MgY3N in Pm-3m, +1.5% biaxial strain in the (001) plane by hybrid DFT (HSE06) (remark: doubtful: the average over energy may be far from the value at the Fermi level itself, and can even change the other way) => density of states within about 0.2 eV of the Fermi level 0.627 states/eV per atom
YWN3 in R3c, #161, pressure: 5 GPa by WC => calculated band gap 1.60 eV
ordered Ga0.75Al0.25As in Cm, #8, with the lattice vectors of Ga3AlP4 by PBE0 => calculated band gap 1.20 eV; vs observed: Ga0.75Al0.25As (alloy, F-43m): band gap = 1.81 eV (film, 300 K, direct, reflectivity)
ordered Cd0.75Hg0.25Se in P3m1, #156 by rev-vdW-DF2 => calculated band gap 0.00 eV
MoNi3 in Pm-3n, #223 by DFT (r2SCAN) => volume 11.8 Å³ per atom; vs observed: MoNi3 (Pmmn): volume = 11.90 Å³/atom (diffraction)
zinc-blende GaN in F-43m by DFT (r2SCAN) => density 6.077 g/cm³, mean distance to the nearest neighbour 1.951 Å, lattice constant a 4.506 Å, shortest distance from Ga to another atom 1.951 Å; vs observed: density = 6.095 g/cm³ (zincblende), a = 4.52 Å (3C, 298 K)
SnSe2 in R3m, #160 by r²SCAN+D3(BJ) => density 6.129 g/cm³, mean distance to the nearest neighbour 2.770 Å, lattice constant a 3.783 Å, lattice constant c 18.14 Å, mean distance from the Sn site to its 6 nearest neighbours 2.771 Å; vs observed: SnSe2 (trigonal, P-3m1): density = 6.01 g/cm³
Ti2ZnGe3 in Amm2, #38, biaxial ε_∥ = -1%, (100) plane by DFT (r2SCAN) => longest distance from Ti to its first shell of neighbours 3.219 Å, strain normal to the (100) plane 0.704 %
Cd2HgSe3 in Cc, #9, biaxial ε_∥ = -0.75%, (001) plane by DFT (r2SCAN) (remark: without LO-TO splitting) => highest zone-center phonon 190 cm⁻¹
AgMnInTe3 in P1, #1 by r²SCAN+rVV10 (remark: doubtful) => hole mass (harmonic mean over directions) 0.720 m_e
YNbO4 in Cmcm, #63 by vdW-DF-C09 (remark: doubtful) => hole mass (harmonic mean over directions) 2.286 m_e
TiSiC2 in R3m by PET-OMat-S (machine-learned potential) (remark: without LO-TO splitting) => highest zone-center phonon 733 cm⁻¹
HfCr2SiC4 in P3m1, #156 by hybrid DFT (HSE06) => density of states within about 0.2 eV of the Fermi level 0.152 states/eV per atom
Li2SiTeO6 in R3, #146 by DFT (PBEsol) => static dielectric constant 10.2
SiGeS2Se2 in P-3m1, #164 by vdW-DF2 => density of states within about 0.2 eV of the Fermi level 0.257 states/eV per atom
Y3AlN in Pm-3m, #221, biaxial ε_∥ = -1.6%, (111) plane by BLYP => density of states within about 0.2 eV of the Fermi level 0.413 states/eV per atom, energy relative to the unstrained cell 6.528 meV/atom, mean in-plane stress, positive in tension -2.990 GPa
SrCd2Ag3 in P6/mmm by SCAN => density of states within about 0.2 eV of the Fermi level 0.292 states/eV per atom
Zr2As in P4/nmm, #129 by hybrid DFT (HSE06) => density of states within about 0.2 eV of the Fermi level 0.477 states/eV per atom
LuRuSn in P4/nmm, #129 by HSE12s => calculated band gap 0.00 eV
Ba2AgO4 in I4/mmm, #139 by DFT (PBEsol) => bulk modulus 104 GPa
CeZrPd2Sb2 in C2/m, #12 by DFT (PBEsol) => lattice constant a 7.887 Å, lattice constant b 4.555 Å, lattice constant c 7.048 Å, density 9.019 g/cm³, mean distance to the nearest neighbour 2.799 Å, β of the conventional cell 90.02 °
Zr3Au2Ga in P4/mmm, #123 by DFT (PBEsol) => resistivity times mean free path, ρλ (in the basal plane) 7.261 10⁻¹⁶ Ω m², resistivity times mean free path, ρλ (along c) 33.25 10⁻¹⁶ Ω m², Poisson's ratio (Hill average) 0.336, longitudinal speed of sound in a polycrystal 4.281 km/s, transverse speed of sound in a polycrystal 2.128 km/s, elastic Debye temperature 268.6 K
Zr2HfNbSe8 in C2/m, +1% biaxial strain in the (100) plane by rVV10 => lowest optical phonon at the zone centre (negative if imaginary) 54.93 cm⁻¹
Cd4SeTe3 in Pm, -0.5% biaxial strain in the (001) plane by DFT (r2SCAN) => calculated band gap 0.93 eV
Ag3BiS4 in I-42m, #121 by PET-OMAD-S (machine-learned potential) => formation energy -0.04 eV per atom
IrB in Pnma by hybrid DFT (HSE06) => density of states within about 0.2 eV of the Fermi level 0.066 states/eV per atom, energy relative to the P4/nmm structure -48.67 meV/atom
CaCo2SiSb in I4mm, #107, biaxial ε_∥ = +1.2%, (001) plane by rMS-RPBEl => density of states within about 0.2 eV of the Fermi level 0.595 states/eV per atom
Pt4AgTiCu4 in Pmmm, #47 by hybrid DFT (HSE06) => volume 14.1 Å³ per atom
Na2InI3 in Immm, #71 by DD-r²SCANH => calculated band gap 3.68 eV
AgMgBi in C2/m, #12 by DFT (PBEsol) => volume 23.8 Å³ per atom
MgRuGa in Pmmm, +0.8% biaxial strain in the (100) plane by r²SCAN+rVV10 => density of states within about 0.2 eV of the Fermi level 0.608 states/eV per atom, mean Fermi velocity 4.499 10⁵ m/s, energy relative to the unstrained cell 0.974 meV/atom, mean in-plane stress, positive in tension 0.966 GPa
CsInO2 in R-3m, #166 by DFT (r2SCAN) => static dielectric constant 13.5